First-principles data

SnPbSTe [#2], neutral missing Te atom (next to 2 Pb and 4 Sn), 32-atom simulation cell by r2SCAN → mean radial displacement of the defect's first coordination shell (positive outward) -0.201 angstrom, largest displacement magnitude among host-lattice atoms 0.770 angstrom
MgZr3N4 [I4/mmm] by MACE-MPA-0 (machine-learned potential) → single-crystal elastic constant C44 129.0 GPa, isotropic Poisson ratio (VRH) 0.235, polycrystalline longitudinal sound velocity 7.891 km s⁻¹, polycrystalline transverse sound velocity 4.642 km s⁻¹, ΘD (elastic) 672.7 K
Cu2SnCl6, Au substituting for Cu in a sheet, 1 in 8 by HSE12s → computed energy of the lowest unoccupied state relative to the highest occupied state 2.965 eV
Pb3S2I2, (110)-oriented film, ~12 Å thick, indexed on the ordered crystal's axes, outermost Pb replaced by Sn by PBEsol → ionization potential 5.59 eV
Cu2RuO5 [#12], neutral missing O atom (1-fold site), 32-atom cell, μi = μi(pure element) by PBEsol → energy of formation 2.21 eV
Al4Ga3P3Sb4 [#8], neutral missing Sb atom (site 1 of 4), 42-atom simulation cell by HSE06 → computed largest eigenvalue gap in the neighborhood of the Fermi level 0.616 eV, computed energy of the lowest unoccupied state relative to the highest occupied state 0.000 eV
InYSe2 [#160], neutral antisite In on the Se sublattice (3-fold site), 28-atom cell, μi = μi(pure element) by HSE06 (remark: doubtful: it includes the strain energy of another functional's geometry) → energy of formation 4.01 eV
Sn3Hf2Se10 [#12], nanosheet, 1 ML by optB88-vdW (remark: doubtful: it includes the strain energy of another functional's geometry) → enthalpy of formation -0.60 eV/atom
VHf6As2 [#189] by HSE06 → average DOS within approximately ±0.2 eV of the Fermi level 0.570 states/eV per atom
CuMgKS2 [#13], neutral antisite Cu on the Mg sublattice, 40-atom simulation cell by RS-DDH → computed energy of the lowest unoccupied state relative to the highest occupied state 2.148 eV, net magnetic moment of the simulation cell (spin only) 1 μ_B, largest local spin magnetic moment μ_spin 0.432 μ_B
PdMoP2 [P63/mmc], neutral P interstitial, 32-atom cell by r2SCAN+rVV10 → average DOS within approximately ±0.4 eV of the Fermi level 0.321 states/eV per atom
Zn2Ag3La [#194] by r2SCAN+D3(BJ)+SOC → average DOS within approximately ±0.4 eV of the Fermi level 0.446 states/eV per atom
Ga4V2Sc [#139], (1 0 1) slab, 16.0 Å thick film by r2SCAN → WF 4.71 eV
Ga4P2AsSb [#115], neutral antisite As on the Ga sublattice (next to 2 P and 2 Sb), 32-atom simulation cell by DD-r2SCANH → computed largest eigenvalue gap in the neighborhood of the Fermi level 0.381 eV, computed energy of the lowest unoccupied state relative to the highest occupied state 0.381 eV
Hf4BN2 [#63], neutral H at an interstitial site, 42-atom cell, μi = μi(pure element) by PBEsol → energy of formation -0.77 eV
Pb2Sn2SeTe3 [C2/m] by r2SCAN → minimum nearest-neighbour distance 3.077 angstrom
monoclinic wolframite NbScO4, Sc-site La, sublattice concentration 1/4 by r2SCAN → cell parameter a 4.937 angstrom, lattice parameter b 5.682 angstrom, lattice constant c 5.207 angstrom, mean dopant–neighbour distance over the 6 closest atoms 2.388 angstrom, relative change in volume per atom 4.429 %
Cu2BaO2 [#141], Cu-site Co, sublattice concentration 1/12 by HSE06 (remark: doubtful: it includes the strain energy of another functional's geometry) → substitution energy -0.42 eV
Zr3O [#167], Zr-site Nb, sublattice concentration 1/24 by r2SCAN → cell parameter a 5.649 angstrom, lattice constant c 15.54 angstrom, mean dopant–neighbour distance over the 2 closest atoms 2.220 angstrom, relative change in volume per atom -0.803 %
Pt2Ni [I41/amd] by PBEsol → mean atomic volume 13.7 Å³/atom
SrY3Zn4 [P4/mmm], neutral Y vacancy (site 2 of 3), 32-atom cell, from the pure elements by r2SCAN → energy of formation 1.93 eV
Sr2HfTe4 [Pbam], (010) surface, 13.1 Å film by TASK → CBM depth below vacuum 2.92 eV
AgPt9Y2 [#123] by HSE06 → average DOS within approximately ±0.4 eV of the Fermi level 0.646 states/eV per atom
ordered InAs0.6Sb0.4 [#12], neutral H at an interstitial site, 30-atom simulation cell by r2SCAN → largest displacement magnitude among host-lattice atoms 0.420 angstrom
Ta3TiO6 [#148], O-site P (4-fold site), sublattice concentration 1/24 by PBEsol (remark: doubtful) → computed largest eigenvalue gap in the neighborhood of the Fermi level 0.334 eV
Al3Ti [#194], neutral missing Al atom, supercell size: 48 atoms, chemical potential limit: Al-rich by HSE06 (remark: doubtful: it includes the strain energy of another functional's geometry) → energy of formation 1.21 eV
LaS2 [#71] by HSE06 → mean atomic volume 26.4 Å³/atom; vs observed: LaS2 (Pnma): volume = 22.93 Å³/atom (diffraction)
Au2Ga2Sn [P63/mmc], Al substituting for Ga, 1 in 12 by HSE06 (remark: doubtful: it includes the strain energy of another functional's geometry) → substitution energy -0.29 eV
CoRuTi2Si2 [#31] by HSE06 → computed E_gap 0.00 eV
YSiO [#166] by PBEsol (remark: doubtful) → conduction-band effective mass 0.72 m₀
Cu2ZnGeTe4 [I-4], Ga substituting for Cu (site 1 of 2), 1 in 10 by MACE-MPA-0 (machine-learned potential) → substitution energy -0.15 eV
Cd2Mg2S3Se [#156], Cd-site Hg (next to 1 S and 3 Se), sublattice concentration 1/8 by HISS → computed largest eigenvalue gap in the neighborhood of the Fermi level 2.514 eV, computed energy of the lowest unoccupied state relative to the highest occupied state 2.514 eV